Benchmark for FeSb2 (Pnnm)

Volume. Calculations give 20.65 Å³/atom with DFT (PBE), 20.18 Å³/atom with MACE-MPA-0 (machine-learned potential), 20.43 Å³/atom with SevenNet-0 (machine-learned potential), 20.2 Å³/atom with SevenNet-l3i5 (machine-learned potential), 21.98 Å³/atom with vdW-DF, 20.44 Å³/atom with PET-OMat-S (machine-learned potential), 19.79 Å³/atom with vdW-DF-C09, 20.73 Å³/atom with r2SCAN+rVV10, 19.18 Å³/atom with revTPSS, 19.32 Å³/atom with PET-OMAD-S (machine-learned potential), 18.96 Å³/atom with DFT-LDA, 21.06 Å³/atom with r2SCAN meta-GGA, 19.44 Å³/atom with OFR2 and 19.29 Å³/atom with DFT (PBEsol). Measurements give 20.32 Å³/atom (diffraction) and 20.94 Å³/atom (diffraction).

Direct gap. Calculations give 1.20 eV with HSE06 hybrid DFT. Measurements give 0.13 eV (smallest direct gap, marcasite, optical conductivity).

Debye temperature. Calculations give 381.8 K with DFT (PBEsol) and 393.4 K with r2SCAN meta-GGA. Experiment gives 327 K (from 270-560 K data, Mössbauer isomer shift), 380 K (marcasite, from Mössbauer centre shift, Fe site, 57Fe Mössbauer), 372 K (marcasite, polycrystal, from Mössbauer centre shift, Fe site, 57Fe Mössbauer centre shift) and 348 K (single crystal, calorimetric, specific heat).

Band gap. Calculations give 0.00 eV with revPBE, 0.00 eV with OFR2, 0.00 eV with DFT (PBE), 0.00 eV with vdW-DF-C09, 0.00 eV with WC, 0.00 eV with DFT-LDA, 0.00 eV with r2SCAN meta-GGA, 0.00 eV with SCAN, 0.00 eV with vdW-DF, 0.00 eV with DFT (PBEsol), 0.00 eV with TPSS, 0.00 eV with r2SCAN+rVV10, 0.00 eV with HSE06 hybrid DFT and 0.00 eV with PBE+SOC. In the lab it is 0.03 eV (single crystal, thermally activated resistivity), 0.03 eV (marcasite, electrical transport), 0.05 eV and 0.03 eV (marcasite, single crystal, electrical resistivity).

Bulk modulus. Calculations give 82 GPa with r2SCAN meta-GGA, 120 GPa with DFT (PBEsol) and 87 GPa with r2SCAN+rVV10. In the lab it is 84 GPa (orthorhombic marcasite-type, high-pressure compression experiment).

Highest zone-center phonon (calculated without LO-TO splitting). Calculations give 287.8 cm⁻¹ with r2SCAN meta-GGA, 238.5 cm⁻¹ with vdW-DF, 290.6 cm⁻¹ with DFT (PBEsol) and 269.7 cm⁻¹ with PET-OMat-S (machine-learned potential). Experiment gives 269 cm⁻¹ (orthorhombic Pnnm, single crystal, 295 K, polarized infrared reflectance), 277 cm⁻¹ (at 5 K, by infrared reflectance, on a single crystal) and 276.9 cm⁻¹ (orthorhombic Pnnm, single crystal, 5 K, infrared reflectance).

Density. Calculations give 7.84 g/cm³ with r2SCAN meta-GGA, 8.025 g/cm³ with DFT (PBE), 7.99 g/cm³ with r2SCAN+rVV10 and 8.588 g/cm³ with DFT (PBEsol). In the lab it is 8.27 g/cm³ (marcasite, from X-ray cell) and 8.16 g/cm³ (loellingite, 298 K).

Formation energy. Calculations give 0.058 eV/atom with r2SCAN+rVV10, -0.074 eV/atom with SevenNet-0 (machine-learned potential), -0.025 eV/atom with PET-OMat-S (machine-learned potential), -0.156 eV/atom with DFT-LDA, -0.056 eV/atom with SevenNet-l3i5 (machine-learned potential), -0.104 eV/atom with DFT (PBEsol), 0.074 eV/atom with r2SCAN meta-GGA, -0.04 eV/atom with MACE-MPA-0 (machine-learned potential) and -0.03 eV/atom with DFT (PBE). Experiment gives -15.1 kJ/mol, or -0.0522 eV/atom (formation enthalpy, 298 K).